Computed values

compound  space group  system  method  result  measured
t-hafnium dioxide  -  biaxially strained by +3% in the (110) plane  r2SCAN meta-GGA  mean atomic volume 11.5 Å³/atom  unstrained HfO2 (P21/c): volume 11.53 Å³/atom (diffraction)
Al$_{8}$NP$_{7}$  P$\bar{4}$m2  -  optB88-vdW  effective mass of electrons 0.29 m_e  -
MgTaN$_{2}$  R$\bar{3}$m  -  BEEF-vdW  lowest zone-centre optic mode frequency (negative when imaginary) 202.5 1/cm  -
Li2HfBr6  P-31m  -  PET-OMAD-S+D3(BJ) (machine-learned potential)  C$_{44}$ 7.06 GPa; Poisson's ratio from the Hill-averaged bulk and shear moduli 0.231  -